formula & space group & case & functional & remark & result & measured \\
\hline
orthorhombic In2Al2NSb3 & Pmm2 & - & WC & - & density of states within about 0.2 eV of the Fermi level 0.130 states/eV per atom & - \\
tetragonal La3NiN3 & P4/mmm & - & r2SCAN meta-GGA & - & bulk modulus 126 GPa & - \\
Cl & Cmce & +0.75% uniaxial strain along [100] & r²SCAN+D3(BJ) & - & volume 26.1 Å³ per atom & unstrained Cl (Cmce): volume 29.12 Å³/atom (160 K, diffraction) \\
double perovskite LiLa2TaO6 & - & +1.2% shear strain between [100] and [010] & PET-OMAD-S+D3(BJ) (machine-learned potential) & - & energy relative to the unstrained cell 0.294 meV/atom; shear stress 0.601 GPa & - \\
orthorhombic SrIrNi & Imma & +1.6% uniaxial strain along [100], other dimensions held & r2SCAN meta-GGA & - & computed band gap 0.00 eV & - \\
rhombohedral Mg2Sn5S5Se2 & R3m & -2.4% biaxial strain in the (10-10) plane & r2SCAN meta-GGA & - & volume 22.8 Å³ per atom & - \\
orthorhombic MnSnSb2O8 & Cmmm & - & HSE06 hybrid DFT & not the ground state & largest spin moment on one atom 4.393 μB & - \\
cubic TlYbF3 & Pm-3m & - & r2SCAN meta-GGA & 4f levels left out & median energy of the optical transitions 8.446 eV & - \\